Computed values

In the lab, Lu (P63/mmc) shows a resistivity of 76.6 μΩ cm (in the basal plane, 295 K, handbook value), a resistivity of 34.7 μΩ cm (single crystal, along c, 298 K) and an electron–phonon coupling constant of 0.31.
Q: What does DFT-r2SCAN give for hcp Lu?
A: The resistivity from phonons at 300 K (in the basal plane) is 73.16 μΩ cm, the resistivity from phonons at 300 K (along c) is 31.54 μΩ cm, the electron-phonon coupling constant λ is 0.656 and the electrons' mean free path at 300 K is 2.293 nm.

In experiments on LuNiSb (F-43m), the volume is 20.04 Å³/atom (diffraction).
Task: estimate the DFT (LDA) result for MgAgAs-type LuNiSb.
Answer: volume 19.0 Å³ per atom

When CdSe (P63mc) at ambient pressure is measured, the volume is 28.05 Å³/atom (diffraction).
Task: estimate the PET-OMat-S (machine-learned potential) result for zinc-blende CdSe (F-43m) (at 1 GPa).
Answer: volume 29.3 Å³ per atom

Q: What does DFT-PBEsol give for tetragonal CaC2?
A: The mean electron mass is 0.43 electron masses.